First-principles data

With r2SCAN+U+rVV10, we obtain for Cu<sub>3</sub>(SeO<sub>3</sub>)<sub>2</sub>Br<sub>2</sub> (C2/m, monoclinic) a theoretical minimum direct band gap of 1.41 eV.

With r2SCAN, we obtain for Rb2CoAgH6 (P-3m1) a theoretical minimum direct band gap of 2.50 eV.

With HSE06, we obtain for C<sub>11</sub>H<sub>11</sub>IN<sub>2</sub>O<sub>2</sub> (P-1, triclinic) a theoretical minimum direct band gap of 2.74 eV, a theoretical SOC-corrected band gap of 2.67 eV and a theoretical lowest direct bandgap including spin-orbit interaction of 2.72 eV.

With HSE06, we obtain for SrLa2ZrO6 (R3) a theoretical minimum direct band gap of 5.97 eV and a theoretical SOC-corrected band gap of 5.65 eV.

Calculations on Zn2VWO6 (P21/c) with r2SCAN+U yield a theoretical minimum direct band gap of 1.24 eV and a theoretical SOC-corrected band gap of 1.00 eV.

Calculations on C<sub>4</sub>H<sub>14</sub>Li<sub>2</sub>O<sub>12</sub>P<sub>4</sub> (C2/c, monoclinic) with HSE06 yield a theoretical minimum direct band gap of 7.52 eV and a theoretical SOC-corrected band gap of 7.52 eV.

Calculations on hexagonal Li<sub>3</sub>Sb (P6<sub>3</sub>/mmc, hexagonal) with HSE06 yield a theoretical minimum direct band gap of 2.43 eV, a theoretical SOC-corrected band gap of 0.73 eV and a theoretical lowest direct bandgap including spin-orbit interaction of 2.22 eV. In experiments on it, the band gap is 1.0 eV (α, Na3As type, thermal gap, approximate). In experiments on Li3Sb (Fm-3m), the smallest direct gap is 3.1 eV (film, optical).

With r2SCAN+rVV10, we obtain for In<sub>5</sub>Se<sub>5</sub>Br (Pmn2<sub>1</sub>, orthorhombic) a theoretical minimum direct band gap of 1.01 eV.

Calculations on C<sub>10</sub>H<sub>14</sub> (P2<sub>1</sub>/c, monoclinic) with HSE06 yield a theoretical minimum direct band gap of 4.88 eV and a theoretical SOC-corrected band gap of 4.88 eV.

With HSE06, we obtain for SrMgBe<sub>2</sub>F<sub>8</sub> (C2/m, monoclinic) a theoretical minimum direct band gap of 9.20 eV and a theoretical SOC-corrected band gap of 9.20 eV.

Calculations on Ba3WO6 (P-1) with HSE06 yield a theoretical minimum direct band gap of 4.35 eV, a theoretical SOC-corrected band gap of 4.26 eV and a theoretical lowest direct bandgap including spin-orbit interaction of 4.32 eV.

With HSE06, we obtain for Rb2Pt3USe6 (Fmmm) a theoretical minimum direct band gap of 1.84 eV.